DFT results

r2SCAN+rVV10 run on trigonal PbSi2Se2 (P-3m1, trigonal) finished: cell volume per atom = 26 Å^3/atom
r2SCAN run on trigonal Mg4B4O (P-3m1, trigonal) finished: cell volume per atom = 11 Å^3/atom
rev-vdW-DF2 run on orthorhombic SrCa3Bi2O2 (Fmm2, orthorhombic) finished: cell volume per atom = 26 Å^3/atom
r2SCAN+U run on columbite MnNb2O6 finished: cell volume per atom = 12 Å^3/atom [measured: volume 11.73 Å³/atom (diffraction)]
r2SCAN+U run on tetragonal Pb2TiO4 (P42/mbc, tetragonal) finished: cell volume per atom = 16 Å^3/atom
r2SCAN run on In2N (P-3m1) finished: cell volume per atom = 20 Å^3/atom
r2SCAN+rVV10 run on tetragonal Ba3Dy2Ag2O5Te2 (I4/mmm, tetragonal) finished: cell volume per atom = 21 Å^3/atom
r2SCAN+rVV10 run on Li2InBi (Fm-3m) finished: cell volume per atom = 22 Å^3/atom
r2SCAN run on Sc2ZrO5 (Cmcm) finished: cell volume per atom = 14 Å^3/atom
r2SCAN+rVV10 run on triclinic B4O3N2 (P1, triclinic) finished: cell volume per atom = 9 Å^3/atom
HSE06+D3 run on Rb2Na2Sn2Sb2BrCl (P-3m1) finished: cell volume per atom = 31 Å^3/atom
r2SCAN+rVV10 run on trigonal BaMgZnP2 (P3m1, trigonal) finished: cell volume per atom = 23 Å^3/atom
r2SCAN+rVV10 run on orthorhombic BaGaP2N5 (P212121, orthorhombic) finished: cell volume per atom = 13 Å^3/atom
r2SCAN+U run on tetragonal Cu2ThO4 (I41/a, tetragonal) finished: cell volume per atom = 12 Å^3/atom
r2SCAN run on orthorhombic NaMgCl3 (Pnma, orthorhombic) finished: cell volume per atom = 21 Å^3/atom
r2SCAN run on monoclinic Pd5BH4 (C2/m, monoclinic) finished: cell volume per atom = 10 Å^3/atom